At the PET-OMAD-S (machine-learned potential) level, cristobalite-type BPO4 (space group I-4) shows a mean atomic volume of 10.7 Å3/atom. Measurements on it find a volume of 10.38 Å³/atom (diffraction).
At the r²SCAN level, ordered AlP0.6Sb0.4 (space group Imm2, No. 44) shows a mean atomic volume of 23.7 Å3/atom.
According to PBEsol, HfGeSe4 (space group I4_1/a, No. 88) (uniaxial strain ε = +1.2% along [100]) has a mean atomic volume of 22.4 Å3/atom.
According to MACE-MPA-0 (machine-learned potential), Ni2AuGa (space group Fm-3m) (remark: doubtful: the cell is unstable against strain in DFT) has a C11 of 160.8 GPa, a C12 of 171.5 GPa and a C44 of 29.65 GPa.
At the PET-OMat-S (machine-learned potential) level, La3YO6 (space group Cm, No. 8) shows a mixing energy relative to La2O3 and Y2O3 in the P-3m1 structure of 16.82 meV per atom.
According to r²SCAN, Ni4LiSb (space group C2/m, No. 12) has a mean atomic volume of 12.0 Å3/atom.
According to LDA, Cu2Ga2Ge (space group P-3m1, No. 164) has a N(E) within ~0.2 eV of E_F of 0.340 states/eV per atom.
According to AM05, NbCo2Cu (space group Fm-3m, No. 225) (under biaxial strain of -0.75% in the (001) plane) has a N(E) within ~0.2 eV of E_F of 0.374 states/eV per atom, an avg. Fermi velocity v_F of 3.531 10⁵ m/s, a strain-induced change in total energy of 0.405 meV per atom and an average in-plane normal stress (+ tensile, − compressive) of -0.296 GPa.
According to r²SCAN+SOC, LaCuGa2Al4 (space group P4/mmm, No. 123) (keeping the LaAuGa2Al4 lattice) has a N(E) within ~0.2 eV of E_F of 0.237 states/eV per atom.
At the r²SCAN level, zircon-type scandium vanadate (space group I4_1/amd, No. 141) (at 6 GPa) (remark: without LO-TO splitting) shows a highest optical phonon frequency at Γ of 971 cm^-1. Measurements on ScVO4 (I41/amd) at ambient pressure find a highest zone-centre phonon of 914.2 cm⁻¹ (powder, Raman).
At the HISS level, SrCuAgGeS3Se (space group P1, No. 1) (remark: doubtful: this method may have relaxed the cell to another structure than the given one) shows a theoretical smallest valence-to-conduction band gap at the same k-point of 2.593 eV.
According to PET-OMAD-S (machine-learned potential), GaB3AsBi3 (space group Cm, No. 8) has a formation energy of 0.55 eV per atom.
According to HSE06, W2PtIr (space group Amm2) (remark: doubtful: it includes the strain energy of another functional's geometry) has a formation energy of -0.15 eV per atom.
At the MACE-MPA-0 (machine-learned potential) level, TaSi (space group Cmcm, No. 63) shows a mean atomic volume of 14.9 Å3/atom.
At the r²SCAN level, WPd3 (space group P6_3/mmc, No. 194) shows a resistivity ρ at 300 K of 24.0 μΩ·cm.
According to r²SCAN+rVV10, Pt2GeO6 (space group C2/m) has a mean Pt–neighbor distance (6 nearest neighbors) of 2.017 angstrom.
At the r²SCAN level, Hg2Be4S3Se3 (space group P3m1) shows a mean atomic volume of 19.3 Å3/atom.
At the HSE06 level, W2Pt3 (space group I4/mmm, No. 139) (keeping the Cr2Pt3 lattice) (remark: doubtful: it relaxed to a cell whose proportions differ from the given one's by over 8%) shows a theoretical E_gap of 0.00 eV.
According to rVV10, HfSnPtSe5S (space group P1, No. 1) has a m_e* of 0.52 m₀.
At the vdW-DF2 level, Cu2TeI2Br4 (space group P-1, No. 2) shows a formation energy of -0.54 eV per atom.
According to PBEsol, SrGaP (space group P3m1) (remark: without LO-TO splitting) has a highest optical phonon frequency at Γ of 259 cm^-1.
According to PBEsol, ordered CdSn0.5Ge0.5P2 (space group I-4, No. 82) (remark: without LO-TO splitting) has a highest optical phonon frequency at Γ of 361 cm^-1.
According to mBJ, LuTiNO2 (space group I2_12_12_1, No. 24) (remark: doubtful: the run may have ended in a false, metastable or unconverged electronic or spin state) has a theoretical smallest valence-to-conduction band gap at the same k-point of 2.376 eV.
At the SOGGA level, CsCaH2F (space group P4/mmm) (remark: without LO-TO splitting) shows a highest optical phonon frequency at Γ of 1051 cm^-1.